crystal & symmetry & case & method & remark & result & measured \\
\hline
chalcopyrite CdSnAs2 & I-42d & Li substituting for Cd, 1 in 8 & HSE & - & calculated largest gap near EF 0.437 eV; calculated energy separation between the highest filled and lowest empty states 0.000 eV & undoped CdSnAs2 (I-42d): band gap 0.27 eV (300 K, reflectance spectra) \\
Pb₃S₄Sn & Pm & - & r²SCAN+rVV10 & - & calculated largest gap near EF 0.497 eV; calculated energy separation between the highest filled and lowest empty states 0.497 eV & - \\
2H-CuO₂Y & - & Ir substitutional on Cu, 12.5% Ir doping & HSE & - & calculated largest gap near EF 2.240 eV; calculated energy separation between the highest filled and lowest empty states 2.240 eV; net spin magnetization integrated over the cell 2 Bohr magnetons & undoped CuO2Y (phase not stated): optical gap 3.5 eV \\
BeH2O2 & P212121 & Se substituting for O (site 2 of 2), 1 in 16 & HSE & - & calculated largest gap near EF 5.086 eV; calculated energy separation between the highest filled and lowest empty states 5.086 eV & - \\
PdSe₂ & P2₁/c & - & HSE & - & calculated largest gap near EF 1.024 eV; calculated energy separation between the highest filled and lowest empty states 1.024 eV & PdSe2 (layered pentagonal, Pbca): band gap 0.5 eV (optical transmission and reflection) \\
Na2YAgI6 & R3 & neutral O interstitial, 30-atom cell & HSE & - & calculated largest gap near EF 3.366 eV; calculated energy separation between the highest filled and lowest empty states 3.366 eV & - \\
ordered Cd₀.₂₅Zn₀.₇₅S₀.₅Se₀.₅ & Pm & neutral Se vacancy (next to 4 Zn), 32-atom simulation cell & HSE & - & calculated largest gap near EF 2.552 eV; calculated energy separation between the highest filled and lowest empty states 2.552 eV & - \\
ordered Cd₀.₁₂₅Zn₀.₈₇₅Se₀.₂₅Te₀.₇₅ & Pmm2 & neutral Se vacancy (site 2 of 2), 32-atom simulation cell & PBEsol0 & - & calculated largest gap near EF 2.676 eV; calculated energy separation between the highest filled and lowest empty states 2.676 eV & - \\
GaO₆Sr₂Ta & Fm3̄m & S substitutional on O, site fraction 1/18 & r²SCAN+rVV10 & doubtful: the cell's symmetry or starting geometry may have kept it from a lower structure & calculated largest gap near EF 3.254 eV; calculated energy separation between the highest filled and lowest empty states 3.254 eV & - \\
ordered Cd₀.₇₅Zn₀.₂₅S₀.₁₂₅Se₀.₈₇₅ & P3m1 & neutral Cd self-interstitial, 48-atom simulation cell & DD-r²SCANH & - & calculated largest gap near EF 0.942 eV; calculated energy separation between the highest filled and lowest empty states 0.804 eV & - \\
ordered Cs₀.₅Na₀.₅PbBr₃ & R3 & - & r²SCAN+D3(BJ) & - & calculated largest gap near EF 2.914 eV; calculated energy separation between the highest filled and lowest empty states 2.914 eV & - \\
Al₅InSb₆ & Pm & - & HSE & - & calculated largest gap near EF 1.651 eV; calculated energy separation between the highest filled and lowest empty states 1.651 eV & - \\